Simulation summary

1. ordered Ge$_{1.5}$Si$_{1.5}$N$_4$ [#174], C$_{Ge}$, 1 in 6: TASK onset of strong absorption (10 per μm) 5.938 eV, reflectance at 589 nm 11.32 %, refractive index at 589 nm 2.014, extinction coefficient at 589 nm 0.000, refractive index at 193 nm 2.503, extinction coefficient at 193 nm 0.304
2. Ag4B4TeSSe6 [P1]: TPSS onset of strong absorption (10 per μm) 2.439 eV, reflectance at 589 nm 32.60 %, refractive index at 589 nm 3.659, extinction coefficient at 589 nm 0.093, refractive index at 193 nm 2.041, extinction coefficient at 193 nm 1.967
3. tetragonal SiS2 [I-42d], Ru substituting for Si, 1 in 8: OFR2 onset of strong absorption (10 per μm) 2.111 eV, reflectance at 589 nm 25.70 %, refractive index at 589 nm 2.976, extinction coefficient at 589 nm 0.461, refractive index at 193 nm 2.239, extinction coefficient at 193 nm 1.863
4. Sc$_3$InCr$_2$O$_{12}$ [#38]: PBEsol onset of strong absorption (10 per μm) 2.584 eV, reflectance at 589 nm 23.82 %, refractive index at 589 nm 2.907, extinction coefficient at 589 nm 0.001, refractive index at 193 nm 2.176, extinction coefficient at 193 nm 1.163
5. BaSrGeS$_4$ [#11]: r2SCAN onset of strong absorption (10 per μm) 3.874 eV, reflectance at 589 nm 16.32 %, refractive index at 589 nm 2.356, extinction coefficient at 589 nm 0.000, refractive index at 193 nm 2.781, extinction coefficient at 193 nm 1.551
6. CdAl$_4$Sb$_4$Se [#8]: PBEsol onset of strong absorption (10 per μm) 2.103 eV, reflectance at 589 nm 41.13 %, refractive index at 589 nm 4.525, extinction coefficient at 589 nm 0.470, refractive index at 193 nm 0.890, extinction coefficient at 193 nm 2.074
7. Ga$_6$AsP$_5$ [#146]: WC onset of strong absorption (10 per μm) 2.377 eV, reflectance at 589 nm 36.33 %, refractive index at 589 nm 4.027, extinction coefficient at 589 nm 0.166, refractive index at 193 nm 1.112, extinction coefficient at 193 nm 2.672
8. Ag2BeSiTeSe3 [#1]: PBEsol onset of strong absorption (10 per μm) 2.080 eV, reflectance at 589 nm 36.34 %, refractive index at 589 nm 3.959, extinction coefficient at 589 nm 0.534, refractive index at 193 nm 1.900, extinction coefficient at 193 nm 2.025
9. Na$_2$ZrTeO$_6$ [#148]: r2SCAN onset of strong absorption (10 per μm) 4.931 eV, reflectance at 589 nm 10.59 %, refractive index at 589 nm 1.965, extinction coefficient at 589 nm 0.000, refractive index at 193 nm 2.480, extinction coefficient at 193 nm 1.197
10. SrSe$_3$ [#113]: r2SCAN onset of strong absorption (10 per μm) 2.273 eV, reflectance at 589 nm 31.68 %, refractive index at 589 nm 3.545, extinction coefficient at 589 nm 0.317, refractive index at 193 nm 2.030, extinction coefficient at 193 nm 1.634
11. MgGa$_2$GeN$_4$ [#38]: mBJ onset of strong absorption (10 per μm) 4.318 eV, reflectance at 589 nm 14.57 %, refractive index at 589 nm 2.233, extinction coefficient at 589 nm 0.064, refractive index at 193 nm 2.657, extinction coefficient at 193 nm 0.492
12. Zn$_2$SnSe$_3$S [#8]: HSE06 onset of strong absorption (10 per μm) 3.011 eV, reflectance at 589 nm 20.63 %, refractive index at 589 nm 2.654, extinction coefficient at 589 nm 0.155, refractive index at 193 nm 2.369, extinction coefficient at 193 nm 1.830
13. BaAu2GeS2Se2 [P21212]: TASK onset of strong absorption (10 per μm) 3.130 eV, reflectance at 589 nm 19.47 %, refractive index at 589 nm 2.579, extinction coefficient at 589 nm 0.007, refractive index at 193 nm 2.316, extinction coefficient at 193 nm 1.474
14. InGa4Sb5 [Imm2]: r2SCAN onset of strong absorption (10 per μm) 1.547 eV, reflectance at 589 nm 42.85 %, refractive index at 193 nm 0.809, extinction coefficient at 193 nm 2.295
15. Cu$_2$AlGaBr$_8$ [#5]: revM06 onset of strong absorption (10 per μm) 5.964 eV, reflectance at 589 nm 8.427 %, refractive index at 589 nm 1.818, extinction coefficient at 589 nm 0.000, refractive index at 193 nm 2.005, extinction coefficient at 193 nm 0.239
16. Mg$_2$GeO$_4$ [#141], Ni$_{Mg}$, 1 in 8: PBEsol onset of strong absorption (10 per μm) 3.383 eV, reflectance at 589 nm 11.57 %, refractive index at 589 nm 2.031, extinction coefficient at 589 nm 0.014, refractive index at 193 nm 2.044, extinction coefficient at 193 nm 0.466
17. GaAl$_2$N$_3$ [#9]: HSE06 onset of strong absorption (10 per μm) 5.628 eV, reflectance at 589 nm 12.61 %, refractive index at 589 nm 2.101, extinction coefficient at 589 nm 0.000, refractive index at 193 nm 2.640, extinction coefficient at 193 nm 0.263; vs experiment: GaAl2N3 (alloy, P63mc): refractive index = 2.176 (film, in the basal plane, prism coupling at 632.8 nm)
18. ordered Sn$_{0.125}$Ge$_{0.25}$Si$_{0.625}$ [#121]: r2SCAN onset of strong absorption (10 per μm) 2.275 eV, reflectance at 589 nm 41.79 %, refractive index at 589 nm 4.646, extinction coefficient at 589 nm 0.216, refractive index at 193 nm 0.904, extinction coefficient at 193 nm 2.607
19. ScGa$_3$Al$_2$N$_6$ [#3]: HSE06 onset of strong absorption (10 per μm) 4.571 eV, reflectance at 589 nm 14.94 %, refractive index at 589 nm 2.260, extinction coefficient at 589 nm 0.000, refractive index at 193 nm 3.142, extinction coefficient at 193 nm 0.914
20. Ca$_4$BiTe$_2$Br [#66]: PBEsol onset of strong absorption (10 per μm) 1.855 eV, reflectance at 589 nm 32.19 %, refractive index at 589 nm 3.408, extinction coefficient at 589 nm 0.821, refractive index at 193 nm 1.384, extinction coefficient at 193 nm 1.804
21. Na$_2$AgAsS$_4$ [#31]: revTPSS onset of strong absorption (10 per μm) 2.281 eV, reflectance at 589 nm 22.76 %, refractive index at 589 nm 2.821, refractive index at 193 nm 2.459, extinction coefficient at 193 nm 0.947
22. MgTeO$_4$ [#216]: PBEsol onset of strong absorption (10 per μm) 3.746 eV, reflectance at 589 nm 5.009 %, refractive index at 589 nm 1.577, extinction coefficient at 589 nm 0.000, refractive index at 193 nm 1.700, extinction coefficient at 193 nm 0.000
23. Ca$_2$MoO$_5$ [#107]: HSE06 onset of strong absorption (10 per μm) 4.884 eV, reflectance at 589 nm 10.38 %, refractive index at 589 nm 1.951, extinction coefficient at 589 nm 0.000, refractive index at 193 nm 2.852, extinction coefficient at 193 nm 0.930
24. CoRh$_3$As$_4$P$_4$ [#1]: HSE06 onset of strong absorption (10 per μm) 1.594 eV, reflectance at 589 nm 43.42 %, refractive index at 589 nm 4.632, extinction coefficient at 589 nm 1.014, refractive index at 193 nm 1.845, extinction coefficient at 193 nm 2.519